Task: estimate the SCAN+rVV10 result for AgAu (P2₁/m).
Answer: mean density of states in a window of roughly ±0.2 eV centred on E_F 0.246 states/eV per atom and mean carrier speed at the Fermi energy 12.14 10⁵ m/s

Task: estimate the LDA result for C₂₉H₂₃OP (Cc) (at 2 GPa).
Answer: volume 8.5 Å³ per atom
When C29H23OP (Cc) at ambient pressure is measured, the volume is 10.57 Å³/atom (273 K, diffraction).

Task: estimate the TASK result for C₄H₄Cl₂ (P-1) (at 6 GPa).
Answer: calculated band gap 2.47 eV

Task: estimate the PBEsol+DMFT result for Pd₅Co (R32) (at 3 GPa).
Answer: largest long-lived d-shell local moment in the paramagnetic state 1.911 Bohr magnetons and largest instantaneous d-shell magnetic moment 2.039 Bohr magnetons

Q: What does PET-OMAD-S (machine-learned potential) give for B2 ZnCu (-1.5% biaxial strain in the (111) plane)?
A: The strain-induced change in total energy is 4.946 meV/atom and the half-trace of the in-plane stress tensor (compression negative) is -4.410 GPa.

Q: What does rev-vdW-DF2 give for ZnCu₂CaO₄ (Pmmm)?
A: The reflectance at 589 nm is 18.28 %, the index of refraction at 589 nm is 1.686, the k (589 nm) is 1.019, the index of refraction at 193 nm is 1.448 and the k (193 nm) is 1.049.

Q: What does r2SCAN give for NiCoTi₆ (P-6m2)?
A: The E_f is 0.04 eV/atom.

Task: estimate the MS1 result for Mg2Zn5S7 (R3m) (remark: doubtful: it includes the strain energy of another functional's geometry).
Answer: E_f -1.01 eV/atom

Q: What does PBEsol+DMFT give for Rh2O3(II)-type Fe2O3 (Pbcn) (-0.75% biaxial strain in the (100) plane)?
A: The calculated band gap is 3.71 eV.
In the lab, unstrained Fe2O3 (phase not stated) shows a band gap of 2.2 eV (bulk).

Task: estimate the PBEsol result for Mo₂WV₂ (R-3m).
Answer: lowest zone-centre optic mode frequency (negative when imaginary) 180.1 1/cm

Task: estimate the optPBE-vdW result for Mn₃TaZr₂ (P4/mmm) (+1.6% uniaxial strain along [001], other dimensions held).
Answer: net magnetic moment μ 0.17 μB/atom

Task: estimate the r2SCAN result for ThCr2Si2-type BaPd2As2 (I4/mmm).
Answer: volume 21.4 Å³ per atom

Q: What does vdW-DF2 give for SnPdCaGe (R3m) (on the lattice of CaPdGaGe)?
A: The calculated band gap is 0.00 eV.

Task: estimate the LDA result for ZnPbO₂ (P4mm).
Answer: volume 16.5 Å³ per atom

Task: estimate the r2SCAN+SOC result for C18H4F4N4S4 (P-1) (at 2 GPa).
Answer: harmonic mean of the directional hole effective masses 0.659 m₀

Q: What does SevenNet-l3i5+D3(BJ) (machine-learned potential) give for tetragonal perovskite TiSnO₃?
A: The lowest zone-centre optic mode frequency (negative when imaginary) is 63.67 1/cm.

Q: What does PET-OMAD-S (machine-learned potential) give for TeS (P1)?
A: The volume is 25.9 Å³ per atom.

Task: estimate the r2SCAN result for NiCr₅Nb₆ (Immm) (-1.2% uniaxial strain along [001]).
Answer: volume 14.6 Å³ per atom

Task: estimate the GAM result for Pd₃SrB (Imma).
Answer: mean density of states in a window of roughly ±0.2 eV centred on E_F 0.315 states/eV per atom

Q: What does HSE06+D3(BJ) give for C₄H₁₀Br₂CuN₁₀ (P-1) (at 2 GPa) (remark: doubtful)?
A: The harmonic mean of the directional hole effective masses is 2.276 m₀.

Q: What does r2SCAN give for In₄Cu₉ (P-43m) (remark: without LO-TO splitting)?
A: The highest phonon wavenumber at q = 0 (without LO–TO splitting) is 229 1/cm.

Task: estimate the LAK result for CdCu₂SiSe₂Te₂ (C2) (remark: doubtful: it includes the strain energy of another functional's geometry).
Answer: E_f -0.35 eV/atom

Task: estimate the SevenNet-0 (machine-learned potential) result for Al₂Mn₅ (R-3m) (remark: without LO-TO splitting).
Answer: highest phonon wavenumber at q = 0 (without LO–TO splitting) 341 1/cm

Q: What does r2SCAN give for BaCu4P2 (R-3m) (-3% biaxial strain in the (0001) plane)?
A: The a is 3.941 angstrom, the unit-cell parameter c is 24.97 angstrom, the D_calc is 6.726 g cm⁻³, the mean nearest-neighbour (NN) spacing is 2.451 angstrom, the shortest P–neighbor distance in the first coordination shell is 2.289 angstrom and the maximum distance from P to its first-shell neighbors is 2.616 angstrom.

Task: estimate the MACE-MPA-0 (machine-learned potential) result for CoPt₄Fe₅ (Pmmm).
Answer: G_Hill 75.31 GPa, E_VRH 200.5 GPa, ν_VRH 0.331, polycrystalline longitudinal elastic wave velocity v_l 4.670 km/s, speed of sound (shear waves, polycrystal) 2.347 km/s and Debye temperature from elastic wave velocities 328.4 K

Q: What does r2SCAN give for Pb₃S₄ (Pbam)?
A: The lowest photon energy hν with α ≥ 10 μm⁻¹ is 1.466 eV, the reflectance at 589 nm is 31.06 %, the index of refraction at 589 nm is 3.093, the k (589 nm) is 1.093, the index of refraction at 193 nm is 1.344 and the k (193 nm) is 1.818.

Q: What does PET-OMat-S (machine-learned potential) give for Ag₆Au (R-3m) (at 5 GPa)?
A: The volume is 17.1 Å³ per atom.

Task: estimate the r2SCAN+D3(BJ)-ATM+SOC result for C₁₂H₆S₆ (C2/c).
Answer: volume 13.9 Å³ per atom

Task: estimate the r2SCAN+rVV10 result for PbSnSeTe (P3m1).
Answer: D_calc 5.968 g cm⁻³, mean nearest-neighbour (NN) spacing 2.864 angstrom, a 4.095 angstrom, unit-cell parameter c 20.40 angstrom and mean radius of the first coordination shell around the lead site 3.051 angstrom

Q: What does r2SCAN give for D0a Pt₃Nb (-1% biaxial strain in the (001) plane)?
A: The volume is 15.5 Å³ per atom.
As measured, unstrained Pt3Nb (P21/m) has a volume of 15.35 Å³/atom (diffraction).

Task: estimate the rVV10 result for ReVNb₂S₈ (Imm2).
Answer: bulk modulus B_0 55 GPa

Q: What does MACE-MPA-0 (machine-learned potential) give for MnIr5Al4 (P4/mmm)?
A: The E_f is -0.81 eV/atom.